Formula, Space group, System, Method, Result, expt.
Rh3Pd2, R-3m, -, G₀W₀@r²SCAN, G0W0 electron lifetime at 2 eV 4.1 fs; λ_IMFP of electrons at an energy of 2 eV (G0W0) 5.7 nm; λ_IMFP of electrons at an energy of 5 eV (G0W0) 2.7 nm; hot-hole lifetime at 2 eV (G0W0) 2.3 fs; hot-hole inelastic mean free path λh at 2 eV from one-shot GW 1.1 nm, -
ZnMnFe₄O₈, "F4̄3m, no. 216", start: r²SCAN, G₀W₀@r²SCAN, G0W0 quasiparticle band gap (r2SCAN starting point) 1.71 eV; minimum spin-conserving direct band gap (r2SCAN+G0W0) 1.71 eV; exchange splitting of the conduction band minimum from G0W0 on top of r2SCAN 1.78 eV; quasiparticle spin splitting of the VB edge in r²SCAN-based G_0W_0 0.27 eV, -
Hf₇B₄C₄, "Immm, no. 71", -, r²SCAN, atomic volume 12 Å^3/atom, -
Li₅Cu₂Fe₅O₁₂, "C2, no. 5", -, r²SCAN+U, B0 136 GPa, -
LiCaNi2P2, P-3m1, -, "r²SCAN+rVV10, from the optical spectrum", intraband plasma frequency 5.25 eV, -
TaVW, "P4/nmm, no. 129", -, r²SCAN, atomic volume 16 Å^3/atom, -
Sc₄ZnGa₃, "R3̄m, no. 166", -, "phonons alone in r²SCAN, at 300 K", "conduction-electron mean free path at room temperature calculated with r2SCAN plus any correction for spin-orbit interaction 10.5 nm; r2SCAN electron-phonon resistivity at room temperature, SOC-corrected where applicable 20.66 μΩ-cm", -
Sr₂CuTeO₆, "I4/m, no. 87", -, HSE06, "maximum phonon frequency ω_max at Γ (HSE06, no NAC) 761 1/cm; IR intensity of the strongest mode (HSE06) 1938 km/mol per formula unit; total IR intensity per unit volume (HSE06) 53.10 km/mol per Å³; HSE06 intensity of the strongest IR band as a share of the total IR intensity 29 %", "highest zone-centre phonon = 750.6 cm⁻¹ (polycrystal, 295 K, Raman)"
Al(NO₃)₃·6H₂O, "C2/c, no. 15", -, HSE06, calculated Eg^dir 5.79 eV; theoretical density 1.74 g/cm^3; decomposition energy ΔEd (compound minus competing phases) -13 meV per atom, -
Li₂MgH₄, "Pbam, no. 55", -, r²SCAN+rVV10, "lattice thermal conductivity along the most conductive direction at room temperature (BTE, r2SCAN) 9.48 W/m-K", -
Bi₂SiO₅, "Cmc2₁, no. 36", -, r²SCAN, "lattice thermal conductivity along the most conductive direction at room temperature (BTE, r2SCAN) 3.22 W/m-K", -
Mg₂Ge₃O₈, "C2/m, no. 12", -, "r²SCANh, of the electrons alone, at long wavelengths", refractive index anisotropy (Δn) 0.136; index of refraction 1.784, -
CaAl₂P₂, "P6₃/mmc, no. 194", -, r²SCAN+rVV10, "lattice thermal conductivity along the most conductive direction at room temperature (BTE, r2SCAN) 19.58 W/m-K", -
SrTh₂Te₅, "P2₁/c, no. 14", -, r²SCAN+rVV10, B0 47 GPa, -
CaScO(BO3), Pnma, -, "r²SCAN, Reuss's bound at 300 K", r2SCAN-calculated K_Reuss at room temperature 114.8 GPa, -
MgPdZn₂, "I4/mmm, no. 139", -, r²SCAN+rVV10, atomic volume 15 Å^3/atom, -
Ti₂Ir₆B, "Fm3̄m, no. 225", -, r²SCAN, calculated electronic band gap 0.0 eV, -
La₄Cu₃Sb₈ (101), "I4̄2m, no. 121", -, r²SCAN, surface formation energy 0.7 J m-2, -
Li₂Ti₆O₁₃, "C2/m, no. 12", -, "Meep, on r²SCAN with the gap of HSE06", flat-lens zone efficiency η under 633 nm illumination 33.3 %, -
In₂HfS₃, "P2₁/m, no. 11", -, HSE06, calculated electronic band gap 0.6 eV, -
Cd₂TeS, "I4̄2d, no. 122", -, a thermal average over PBEsol's bands (fitted to HSE06's), electron conductivity effective mass (HSE06) 0.138 m0, -
MgBeGe2As4, I-4, -, B3LYP, ε_inf 10.68; wavenumber of the lowest optical phonon at the Γ point 96 1/cm; wavenumber of the highest vibrational mode at the Brillouin zone center with TO–LO splitting 466 1/cm, -
Sn2O3, R-3, -, r²SCAN+rVV10, atomic volume 17 Å^3/atom, -
Cu₃TaTe₄, "P4̄3m, no. 215", -, r²SCAN+rVV10, heat of formation -0.3 eV per atom, -
ilmenite-type MgSnO₃, "R3̄, no. 148", -, r²SCANh, calculated Eg^dir 4.69 eV; calculated band gap including spin-orbit coupling 4.49 eV; theoretical density 5.67 g/cm^3; decomposition energy ΔEd (compound minus competing phases) 11 meV per atom, "MgSnO3 (phase not stated): optical gap = 3.38 eV (film, direct allowed, spray-deposited from 1:1 Mg:Sn solution, annealed at 500 C, Tauc plot)"
Sc₂ZrTe₄, "C2/m, no. 12", -, r²SCAN+rVV10, B0 55 GPa, -
Ca₃Bi₂O, "Cmcm, no. 63", -, r²SCAN+rVV10, atomic volume 26 Å^3/atom, -
ScInSe₂, "R3̄m, no. 166", -, "HSE06, with r²SCAN's spin-orbit correction", calculated photodiode Eg 0.46 eV, -
Li₃Mn₂Cl₈, "C2/m, no. 12", -, r²SCAN+U+rVV10, theoretical density 2.64 g/cm^3; decomposition energy ΔEd (compound minus competing phases) 39 meV per atom; DOS at EF 0.40 per eV per atom, -
Zn₃Al₂₄O₄₀, "Cm, no. 8", -, r²SCAN, G-modulus 102 GPa; elastic modulus 263 GPa, -
ZrCuSn2, P4/nmm, "wavelength: 633, thickness: 10", r²SCAN, lowest principal plasma energy 3.57 eV; median-to-maximum ratio of the plasma frequencies along the three principal axes 1; reflectance at 633 nm 54 %; localized surface plasmon resonance quality factor −ε1/ε2 at 633 nm 0.00; L* colour parameter 78; a* (redness/greenness) 1, -
monoclinic BaIrO₃, "C2/m, no. 12", -, time-dependent LDA, TDDFT principal electron energy-loss peak position 28.1 eV, -